DFT results

Ag3Cu3Sn2 [Pm] | LDA (remark: doubtful: it includes the strain energy of another functional's geometry) | formation energy: 0.09 eV/atom
cubic Ni2HgGe [Fm-3m] | RPBE | formation energy: 0.21 eV/atom
Cd3SeTe2 [Cm], Cm order with 44% unlike pairs | PBE+D3 | formation energy: -0.48 eV/atom
tetragonal Cd3Sn2MgO6 [P4mm] | LDA (remark: doubtful: it includes the strain energy of another functional's geometry) | formation energy: -1.13 eV/atom
SnGeSi6 [P-42m] | GGA-PBE | formation energy: 0.08 eV/atom
fluorite-type platinum dialuminide [Fm-3m] | PET-OMat-S (machine-learned potential) | formation energy: -0.90 eV/atom; vs experiment: formation enthalpy -252 kJ/mol (quoted from the de Boer and Pretorius compilations)
tetragonal C3Si [P-4m2] | SevenNet-0 (machine-learned potential) (remark: doubtful: it relaxed to a cell whose proportions differ from the given one's by over 8%) | formation energy: 0.43 eV/atom
LaRh2Ge2 [I4/mmm] | r²SCAN (remark: doubtful: it includes the strain energy of another functional's geometry) | formation energy: -0.97 eV/atom
tetragonal strontium aluminum tantalate (Sr2AlTaO6) [P4/mmm] | GGA-PBEsol | formation energy: -3.09 eV/atom
cubic ordered Hf0.5Zr0.5C [Fd-3m] | GGA-PBEsol | formation energy: -0.97 eV/atom
orthorhombic NiSn8Sb [C222] | GGA-PBE | formation energy: 0.04 eV/atom
orthorhombic AlB3P4 [Imm2] | PET-OMAD-S (machine-learned potential) (remark: doubtful: it includes the strain energy of another functional's geometry) | formation energy: 0.11 eV/atom
cubic AuAgGa2 [Fm-3m] | GGA-PBE | formation energy: -0.03 eV/atom
monoclinic Co10Pd5Ni [Pm] | GGA-PBEsol | formation energy: 0.06 eV/atom
tetragonal Sc2ZnSn [P4/mmm] | SevenNet-l3i5 (machine-learned potential) (remark: doubtful: it relaxed to a cell whose proportions differ from the given one's by over 8%) | formation energy: -0.48 eV/atom
tetragonal Ba2TiSnO6 [P4/mmm] | r²SCAN | formation energy: -2.97 eV/atom
Sr2SbNbO6 [Pmm2] | GGA-PBEsol | formation energy: -2.46 eV/atom
orthorhombic cobalt monogermanide (CoGe) [Pnma] | GGA-PBE | formation energy: -0.11 eV/atom
SnGeSiO6 [P2] | r²SCAN (remark: doubtful: it includes the strain energy of another functional's geometry) | formation energy: -2.04 eV/atom
tetragonal Pb2HgSeTe2 [I4mm] | r²SCAN | formation energy: -0.36 eV/atom
TaIr2NiSi4 [Pm] | PW91 (remark: doubtful: it includes the strain energy of another functional's geometry) | formation energy: -0.27 eV/atom
trigonal WRe3Se5Te3 [P3m1] | optB88-vdW (remark: doubtful: it includes the strain energy of another functional's geometry) | formation energy: -0.04 eV/atom
Mg2HgPAs [P3m1] | PBEsol+D3 (remark: doubtful: it includes the strain energy of another functional's geometry) | formation energy: -0.37 eV/atom
rhombohedral ordered In0.5Al1.5O3 [R-3] | r²SCAN+rVV10 (remark: doubtful: it includes the strain energy of another functional's geometry) | formation energy: -2.98 eV/atom
tetragonal ordered Ta0.5Nb0.5Mo3 [P4/mmm] | GGA-PBEsol | formation energy: 0.24 eV/atom
tetragonal Sr6SiN2S [P4/mmm] | PET-MAD-S 1.6 (machine-learned potential) | formation energy: -0.95 eV/atom
monoclinic HfSi5N8 [Pm] | r²SCAN (remark: doubtful: it includes the strain energy of another functional's geometry) | formation energy: -1.22 eV/atom
tetragonal Rb2HCl [P4/mbm] | GGA-PBE | formation energy: -0.99 eV/atom
trigonal Si6Ge5Sn [P3m1] | LDA (remark: doubtful: it includes the strain energy of another functional's geometry) | formation energy: 0.05 eV/atom
rhombohedral ordered Hf0.4Zr0.6S2 [R-3m] | GGA-PBE | formation energy: -1.25 eV/atom
NiPt3Ge2Si2 [Pm] | MACE-MPA-0 (machine-learned potential) | formation energy: -0.54 eV/atom
cubic BaSrZr2O6 [Fm-3m] | PW91 | formation energy: -3.52 eV/atom